| formula | space group | case | functional | remark | theoretical Eg [eV] | experimental value |
|---|---|---|---|---|---|---|
| Sc8Te (10-10) surface | P-62m, hexagonal | 21.7 Å thick film | GGA-PBEsol | - | 0.00 | - |
| rock-salt SrO | Fm-3m | - | GW (G0W0 from PBEsol) | - | 4.92 | band gap = 5.7 eV |
| PtTa8 | I4/mmm, tetragonal | - | HSE12s | - | 0.00 | - |
| In3BiTe4 | I4/mmm | (100) surface, 12.5 Å film | LDA | - | 0.00 | - |
| Ca2In3Pd2 | - | thin film exposing the (110) face, ≈8-Å-thick layer with the outermost Ca substituted by Ba, indices in the ordered crystal's lattice basis | HSE | - | 0.00 | - |
| Al2Ga2InSb5 | Cm, monoclinic | - | HISS | - | 1.46 | - |
| Ag4Fe2Sn2Se7S | Pm | - | r²SCAN | not the ground state | 0.00 | - |
| Be2HgSe4Zn (010) surface | Cm, monoclinic | 7.7 Å thick film | HISS+SOC | - | 3.10 | - |
| P2RhRuSr | I-4m2, tetragonal | - | HSE03 | - | 0.00 | - |
| RuV2 (10-10) surface | P-3m1, trigonal | 10.7 Å thick film | r²SCAN | - | 0.00 | - |
| Pt3Sb2 (110) surface | Ibam, orthorhombic | 22.3 Å thick film | LDA | - | 0.00 | - |
| Ta2Ti2Zn | Fmmm, orthorhombic | - | HISS | - | 0.00 | - |
| TiNi4Al5 | P4/mmm | - | HSE | - | 0.00 | - |
| Co2Ni | - | thin film exposing the (001) face, ~10 Å thick ({100} of the parent cubic lattice) | HSEsol | - | 0.00 | - |
| zinc tin trioxide | R3m, rhombohedral | two-dimensional crystal, 1 layer thick | HSE06+D3(BJ) | - | 0.30 | bulk ZnSnO3 (R-3): optical gap = 3.7 eV (at an unstated temperature, by optical absorption) |
| Al4As3GaP2 | I-4m2, tetragonal | - | HSE | - | 2.14 | - |
| Zr5IrGa2 | I4/mmm | - | HSEsol | - | 0.00 | - |
| BGaMn (100) surface | Cmmm, orthorhombic | 8.4 Å thick film | HSE | - | 0.00 | - |
| In2S5 | C2/m, monoclinic | - | HSE06+D3(BJ) | - | 1.82 | - |
| CoCu | R-3m | - | TASK | - | 0.00 | - |
| AuV8 (100) surface | I4/mmm, tetragonal | 13.3 Å thick film | HSE | - | 0.00 | - |
| MnFe2Co3 | Cmmm | (010) surface, 4.0 Å film | HSE | - | 0.00 | - |
| barium monosilicide (010) surface | Pnma, orthorhombic | 10.2 Å thick film | MVS | - | 0.00 | - |
| Cu5NiPt2 (11-20) surface | R3m, rhombohedral | 3.9 Å thick film | PBEsol+DMFT | - | 0.00 | - |